DFT results

According to HSEsol, Zr3Al [Pm-3m] has an elastic stiffness constant C33 of 169 GPa, an elastic stiffness constant C44 of 83.9 GPa and an elastic stiffness constant C66 of 83.9 GPa. According to DFT (PBE), 2H-molybdenum diselenide has an elastic stiffness constant C33 of 1.7 GPa, an elastic stiffness constant C44 of 0.8 GPa and an elastic stiffness constant C66 of 55.7 GPa. When it is measured, the C33 is 54.9 GPa (femtosecond pump-probe), the C44 is 18.8 GPa (single crystal, micro-Brillouin light scattering) and the C66 is 71 GPa (single crystal, micro-Brillouin light scattering). At the vdW-DF3-opt2 level, GdAl2 [Fd-3m] shows an elastic stiffness constant C33 of 166 GPa, an elastic stiffness constant C44 of 58.5 GPa and an elastic stiffness constant C66 of 58.5 GPa. In experiments on GdAl2 (Fd-3m), the C44 is 64.61 GPa (4 K, measured elastic constants). At the r2SCAN+D4 level, K2Ca(CO3)2 [No. 166] shows an elastic stiffness constant C33 of 55.8 GPa, an elastic stiffness constant C44 of 13.3 GPa and an elastic stiffness constant C66 of 44.9 GPa.